DFT results

crystal	space group	system	functional	remark	result	expt.
trippkeite copper(II) metaarsenite	-	-	LAK	-	G (polycrystalline average) 20.0 GPa; polycrystalline elastic modulus E 51.1 GPa; polycrystalline Poisson's ratio ν 0.280; elastic modulus C11 43.1 GPa; elastic modulus C12 28.5 GPa; elastic modulus C13 21.5 GPa	-
galena (PbS)	Fm-3m	-	SCAN	without LO-TO splitting	highest phonon wavenumber at q = 0 (without LO–TO splitting) 32 cm-1	highest zone-centre phonon 65.04 cm⁻¹ (300 K, zone-centre TO phonon)
ErAu2	I4/mmm	-	OFR2	-	formation enthalpy -0.93 eV/atom	-
olivine-type Mg₂GeSe₄	-	-	LAK	-	length of lattice vector a 13.603 Å; unit-cell parameter b 7.904 Å; c lattice constant 6.392 Å	-
CoGa₃	P4₂/mnm, No. 136	-	PBE+D3	-	length of lattice vector a 6.199 Å; c lattice constant 6.377 Å	a = 6.23, c = 6.431 Å (tetragonal)
CdSc₂S₄ thiospinel	-	-	MS2	-	length of lattice vector a 10.768 Å	a = 10.733 Å (spinel)
Sc₃CrO₆	R3̄, No. 148	-	LDA	-	Cr spin moment 2.29 Bohr magnetons	-
chalcopyrite silver aluminium sulfide	-	on the r2SCAN structure	DD-RSH-CAM with spin-orbit coupling	-	computed band gap 3.84 eV	band gap 3.19 eV (single crystal, 300 K, thermoreflectance)